1. orthorhombic YInTiO5 (space group #62), (210)-oriented surface: r2SCAN meta-GGA ionization energy 6.85 eV
2. monoclinic Be2BPN4 (space group #7): r2SCAN meta-GGA density 3.32 g/cm³, energy above competing phases 31 meV/atom, cohesive energy 5.73 eV/atom
3. Sc6UN8 (space group Fm-3m): r2SCAN meta-GGA bulk modulus 177 GPa
4. hexagonal Ta4C3 (space group #194): r2SCAN meta-GGA density 14.51 g/cm³, energy above competing phases 37 meV/atom, cohesive energy 8.49 eV/atom, states at Fermi level 0.23 per eV per atom
5. tetragonal WReO6 (space group #123), (110)-oriented surface: r2SCAN meta-GGA adsorption energy of whole H2 in r2SCAN -0.11 eV
6. PdAu3 (space group I4/mmm): r2SCAN meta-GGA bulk modulus 161 GPa
7. monoclinic Zr6Ga2C (space group #14): r2SCAN meta-GGA shear modulus 53 GPa, Young's modulus 137 GPa
8. hexagonal NbPd3 (space group #194), (30-31)-oriented surface: DFT (PBEsol) work function 4.90 eV
9. LiB20N20 (space group P-1): r2SCAN+D4 bulk modulus 145 GPa
10. CaPr2Y2Pt2Bi (space group I-42m): r2SCAN meta-GGA shear modulus 22 GPa, Young's modulus 59 GPa
11. tetragonal LiBe2GaSe4 (space group #82): r2SCAN meta-GGA bulk modulus 61 GPa
12. triclinic Mg4HfSn4GeF30 (space group #1): HSE06 hybrid DFT computed band gap 4.72 eV
13. monoclinic Na2Ir3O8 (space group #12): r2SCAN meta-GGA volume 13.1 Å³/atom
14. C15 ZrFe2 (space group Fd-3m): DFT (PBEsol) bulk modulus 175 GPa; vs experiment: bulk modulus 129 GPa (polycrystal, sound velocities)
15. tetragonal Al2GeTe (space group #122): derived from HSE06+D3, and from the study of doping limits (r2SCAN, against HSE06's band edges) span between the two doping limits 1.07 eV
16. α-Tb2S3: GW (G0W0 from r2SCAN) (remark: 4f levels left out) computed band gap 1.74 eV
17. Zr26Pd27Sn25 (space group R3): r2SCAN meta-GGA volume 21.4 Å³/atom
18. orthorhombic SrLaSiO3N (space group #62), (101)-oriented surface: r2SCAN meta-GGA surface energy 1.06 J/m2
19. YBi2ScO8 (space group C2/c): r2SCAN meta-GGA density 7.24 g/cm³, energy above competing phases 11 meV/atom, cohesive energy 5.13 eV/atom
20. tetragonal BaLaZr3Os2SnS (space group #129), (001)-oriented surface: DFT (PBEsol) work function 1.68 eV
21. RbBaCuSnSe4 (space group I-4): HSE06 hybrid DFT volume 30.7 Å³/atom
22. trigonal ThSi2N2 (space group #164): HSE06 hybrid DFT computed least direct gap 0.23 eV, computed band gap with spin-orbit coupling 0.19 eV
23. monoclinic Bi6RhThO8(NO3)8 (space group #8), (021)-oriented surface: r2SCAN+rVV10 (remark: perhaps lowered by a distortion) surface energy 0.32 J/m2
24. triclinic NaIn7Ga7MoF32 (space group #1): a learned potential, on a structure that the potential relaxed and DFT didn't volume by a learned potential, on a structure that it relaxed and DFT didn't 14.68 Å³ per atom, formation energy by a learned potential, on a structure that it relaxed and DFT didn't -2.557 eV per atom, energy above rivals by a learned potential, on a structure that it relaxed and DFT didn't 56 meV per atom